In the lab, GaAs (F-43m) shows a volume of 22.59 Å³/atom (diffraction). DFT (PBE) gives NaCl-type GaAs a mean atomic volume of 19.6 Å3/atom.

r2SCAN meta-GGA predicts that tetragonal ZrTaC2 (P4/mmm) has a mean atomic volume of 12.0 Å3/atom.

DFT (PBEsol) predicts that rhombohedral Ga4AlPAs4 (R3m) (-2% biaxial strain in the (0001) plane) has a mean atomic volume of 21.5 Å3/atom.

PET-OMat-S (machine-learned potential) predicts that orthorhombic InNi3 (Pmmm) has a mean atomic volume of 13.1 Å3/atom.

MACE-MPA-0 (machine-learned potential) gives orthorhombic Ba2ZrTiO6 (Pmm2) (-1.5% biaxial strain in the (001) plane) a mean atomic volume of 14.3 Å3/atom.

Experiment gives ZrO2 (P42/nmc) a volume of 11.13 Å³/atom (diffraction). DFT-LDA gives tetragonal ZrO2 a mean atomic volume of 10.8 Å3/atom.

PET-OMAD-S (machine-learned potential) gives GeSi2C2Sn (Cm) (-3% uniaxial strain along [001]) a mean atomic volume of 14.9 Å3/atom.

In experiments on unstrained SiO2 (P3221), the volume is 12.54 Å³/atom (diffraction). AM05 gives alpha-quartz SiO2 (P3221) (+2% uniaxial strain along [0001]) a mean atomic volume of 12.5 Å3/atom.

PBE+U gives cubic Gd3Cu6Ga2 (Im-3m) a mean atomic volume of 17.8 Å3/atom.

DFT (PBEsol) gives Ca3Cu2O4Cl2 (I4/mmm) (+0.5% biaxial strain in the (001) plane) a mean atomic volume of 14.0 Å3/atom.

PET-OMat-S (machine-learned potential) predicts that orthorhombic Mn2HgTe3 (Imm2) (remark: not the ground state) has a mean atomic volume of 33.4 Å3/atom.

DFT (PBE) predicts that monoclinic HfZrO4 (Pc) has a mean atomic volume of 11.8 Å3/atom.

SevenNet-l3i5 (machine-learned potential) gives Ta2H (C2/m) a mean atomic volume of 12.9 Å3/atom.

EAM (force field) gives Fe2CoPt (Cmcm) a mean atomic volume of 11.6 Å3/atom.

In experiments on NbO2 (I41/a), the volume is 11.69 Å³/atom (diffraction). r2SCAN meta-GGA gives rutile NbO2 a mean atomic volume of 11.8 Å3/atom.

Experiment gives Mo2SbS2 (P21/m) a volume of 18.68 Å³/atom (diffraction). DFT (PBEsol) gives monoclinic Mo2SbS2 (P21/m) a mean atomic volume of 18.4 Å3/atom.

DFT (PBEsol) gives TaNb3Si3Ge (Pm) a mean atomic volume of 16.0 Å3/atom.

DFT (PBE) predicts that GaAl2N2P (P21) (+3% uniaxial strain along [100]) has a mean atomic volume of 13.8 Å3/atom.

DFT (PBEsol) predicts that trigonal YIn2N3 (P-3m1) has a mean atomic volume of 13.1 Å3/atom.

PW91 gives cubic RbBiO3 (Pm-3m) a mean atomic volume of 16.1 Å3/atom.

Stillinger-Weber (force field) predicts that orthorhombic Cd4SeTe3 (Pmm2) (-3% biaxial strain in the (100) plane) has a mean atomic volume of 31.2 Å3/atom.

PET-OMat-S (machine-learned potential) predicts that CsPbBrCl2 (P4/mmm) has a mean atomic volume of 39.6 Å3/atom.

r2SCAN meta-GGA gives trigonal NbMoN2 (P-3m1) (at 15 GPa) a mean atomic volume of 10.0 Å3/atom.

DFT (PBEsol) predicts that rhombohedral PtPd4 (R-3m) (-1% uniaxial strain along [0001]) has a mean atomic volume of 14.6 Å3/atom.